Calculations on Sr2IrO4 in I4/mmm (at 4.5 GPa) with PBE yield a mean atomic volume of 13.8 Å³ per atom. Experimentally, Sr2IrO4 (I41/acd) at ambient pressure has a volume of 13.89 Å³/atom (diffraction).

Calculations on As₆In₁₀P₃Sb in P1 with LDA yield a mean atomic volume of 27.4 Å³ per atom.

Calculations on ZrMoC2 in R-3m (-3.6% uniaxial strain along [0001]) with LDA yield a mean atomic volume of 10.9 Å³ per atom.

Calculations on LiCuTi4S8 in F-43m (-2% uniaxial strain along [111]) with r2SCAN yield a mean atomic volume of 17.9 Å³ per atom.

Calculations on yttrium scandium indium nitride (YSc₂In₂N₅) in Imm2 (biaxially strained by -1% in the (001) plane) with LDA yield a mean atomic volume of 11.9 Å³ per atom.

With SevenNet-0 (machine-learned potential), we obtain for hafnium niobium nitride (Hf₂NbN₂) in R3m a mean atomic volume of 13.5 Å³ per atom.

With PBEsol, we obtain for SmPtNiSi2 in I4mm a mean atomic volume of 16.4 Å³ per atom.

Calculations on nickel monosilicide in F4̄3m with GFN1-xTB (tight binding) yield a mean atomic volume of 18.0 Å³ per atom. Measurements on NiSi (Pnma) find a volume of 12.15 Å³/atom (diffraction).

With PET-OMAD-S (machine-learned potential), we obtain for C₂SiTi in Pm (Pm configuration, 67% heteroatomic pairs) a mean atomic volume of 11.6 Å³ per atom.

With PET-MAD-S 1.6 (machine-learned potential), we obtain for VMoN2 in P3m1 (P3m1 order with 12% unlike pairs) a mean atomic volume of 9.3 Å³ per atom.

Calculations on Pt3Fe in P4/mmm with MEAM (force field) yield a mean atomic volume of 14.2 Å³ per atom. Experiment gives Pt3Fe (Pm-3m) a volume of 14.42 Å³/atom (diffraction).

With LDA, we obtain for ordered In₀.₅Ga₀.₅P in Pmn2₁ a mean atomic volume of 22.0 Å³ per atom.